DFT results

NiO, 2D sheet, +1.5% equibiaxial in-plane strain; HSE03 (remark: doubtful: the cells may be in different spin or electronic states, so their differences needn't come from the stated change); magnetic moment per atom: 0.76 μ_B/atom
AuGaTe2 (P3m1); DFT-LDA (remark: doubtful); mean carrier speed at the Fermi energy: 3.701 10⁵ m/s
Cd3Se2Te (P6_3mc, #186); PBE0@PBE; theoretical E_gap: 1.53 eV
LuCu2Li (Fm-3m, #225); PBE+D3(BJ); ΔHf: -0.06 eV per atom
Sr4RhMnO8 (P4/mmm, #123); PBE+U; magnetic moment per atom: 0.31 μ_B/atom
GaP (R-3m), at 12 GPa; GFN1-xTB (tight binding); cell volume per atom: 20.4 Å³/atom; vs measured: GaP (F-43m) at ambient pressure: volume 20.24 Å³/atom (diffraction)
cubic perovskite CaTiO3, pressure: 1.5 GPa; DFT (PBE); average electron effective mass: 0.54 m_0
TiNbSi2 (Pmmm, #47); DFT (PBE); cell volume per atom: 15.4 Å³/atom